Simulation summary

Q: What does PET-MAD-S 1.6 (machine-learned potential) give for Al2PAsO8 (space group #65) (+1.2% shear strain between [001] and [100]) (remark: without LO-TO splitting)?
A: The highest phonon wavenumber at q = 0 (without LO–TO splitting) is 885 cm^-1.

Task: estimate the PBEsol result for WTiSi2 (tungsten titanium silicide) (space group #11) (remark: without LO-TO splitting).
Answer: highest phonon wavenumber at q = 0 (without LO–TO splitting) 453 cm^-1

Task: estimate the PET-OMAD-S (machine-learned potential) result for Mg4VSbAs6 (space group #8) (on the lattice of Mg4VPAs6) (remark: without LO-TO splitting).
Answer: highest phonon wavenumber at q = 0 (without LO–TO splitting) 373 cm^-1

Task: estimate the PBEsol result for CuAu-type CuGaTe2 (remark: without LO-TO splitting).
Answer: highest phonon wavenumber at q = 0 (without LO–TO splitting) 220 cm^-1

Q: What does MACE-MPA-0 (machine-learned potential) give for the Hf-Hg-Cu compound HfHgCu4 (space group #216) (remark: without LO-TO splitting)?
A: The highest phonon wavenumber at q = 0 (without LO–TO splitting) is 284 cm^-1.

Q: What does PBEsol give for In7P6Sb (space group #160) (remark: without LO-TO splitting)?
A: The highest phonon wavenumber at q = 0 (without LO–TO splitting) is 322 cm^-1.

Task: estimate the LDA result for Na3ClF2 (space group P-3m1) (remark: without LO-TO splitting).
Answer: highest phonon wavenumber at q = 0 (without LO–TO splitting) 335 cm^-1

Q: What does r2SCAN give for Rb2H2Te (space group #15) (+1.6% biaxial strain in the (100) plane) (remark: without LO-TO splitting)?
A: The highest phonon wavenumber at q = 0 (without LO–TO splitting) is 4291 cm^-1.

Q: What does PBEsol give for Zn5S2SeTe2 (space group Cm) (-2% biaxial strain in the (001) plane) (remark: without LO-TO splitting)?
A: The highest phonon wavenumber at q = 0 (without LO–TO splitting) is 314 cm^-1.

Experimentally, AlN (F-43m) has a highest zone-centre phonon of 646 cm⁻¹ (film, infrared spectroscopic ellipsometry).
Task: estimate the PET-OMAD-S (machine-learned potential) result for zinc blende AlN (remark: without LO-TO splitting).
Answer: highest phonon wavenumber at q = 0 (without LO–TO splitting) 646 cm^-1

Q: What does PBEsol give for InAlAsSb (space group #17) (remark: without LO-TO splitting)?
A: The highest phonon wavenumber at q = 0 (without LO–TO splitting) is 324 cm^-1.

Q: What does PBEsol give for Ag3AlGa2O6 (silver aluminum gallium oxide) (space group #12) (+1% uniaxial strain along [001]) (remark: without LO-TO splitting)?
A: The highest phonon wavenumber at q = 0 (without LO–TO splitting) is 660 cm^-1.

Q: What does PBEsol give for the Pt-Ni compound Pt7Ni (space group #225) (remark: without LO-TO splitting)?
A: The highest phonon wavenumber at q = 0 (without LO–TO splitting) is 214 cm^-1.

Q: What does rVV10 give for Bi3S3O2 (space group #139) (-3% uniaxial strain along [100]) (remark: without LO-TO splitting)?
A: The highest phonon wavenumber at q = 0 (without LO–TO splitting) is 492 cm^-1.

Q: What does vdW-DF give for the Ta-Cu compound TaCu (space group #187) (remark: without LO-TO splitting)?
A: The highest phonon wavenumber at q = 0 (without LO–TO splitting) is 191 cm^-1.

Task: estimate the r2SCAN+D3(BJ) result for AlS (aluminum sulfide) (space group #194) (remark: without LO-TO splitting).
Answer: highest phonon wavenumber at q = 0 (without LO–TO splitting) 506 cm^-1

In experiments on unstrained Bi2WO6 (orthorhombic Aurivillius, Pca21), the highest zone-centre phonon is 816 cm⁻¹ (powder, 300 K, Raman).
Task: estimate the PBEsol result for Bi2WO6 (space group Aea2) (-2.25% uniaxial strain along [010], other dimensions held) (remark: without LO-TO splitting).
Answer: highest phonon wavenumber at q = 0 (without LO–TO splitting) 977 cm^-1

Q: What does r2SCAN give for CoHgC4N4Se3S (space group #1) (on the lattice of CdHgC4N4Se3S) (remark: without LO-TO splitting)?
A: The highest phonon wavenumber at q = 0 (without LO–TO splitting) is 2176 cm^-1.

Q: What does SG4 give for the Mg-Zr-Ir-Al compound MgZrIrAl (space group #216) (remark: without LO-TO splitting)?
A: The highest phonon wavenumber at q = 0 (without LO–TO splitting) is 340 cm^-1.

Q: What does HSE06+D3(BJ) give for TiS2 (titanium sulfide) (space group #160) (on the lattice of TiSe2) (remark: without LO-TO splitting)?
A: The highest phonon wavenumber at q = 0 (without LO–TO splitting) is 383 cm^-1.

Task: estimate the r2SCAN result for the Sr-Ca-Au-Ga compound SrCaAu2Ga2 (space group #164) (remark: without LO-TO splitting).
Answer: highest phonon wavenumber at q = 0 (without LO–TO splitting) 205 cm^-1

Task: estimate the HSE06 result for Ti2CSi MAX phase (+1.5% biaxial strain in the (0001) plane, other dimensions held) (remark: without LO-TO splitting).
Answer: highest phonon wavenumber at q = 0 (without LO–TO splitting) 633 cm^-1

Q: What does HSE06 give for the V-Co-Al compound VCo3Al2 (space group #123) (+2.4% uniaxial strain along [001], other dimensions held) (remark: doubtful: the run may have ended in a false, metastable or unconverged electronic or spin state; without LO-TO splitting)?
A: The highest phonon wavenumber at q = 0 (without LO–TO splitting) is 324 cm^-1.

Q: What does rVV10 give for Na2MoBr6 (sodium molybdenum bromide) (space group #148) (remark: without LO-TO splitting)?
A: The highest phonon wavenumber at q = 0 (without LO–TO splitting) is 220 cm^-1.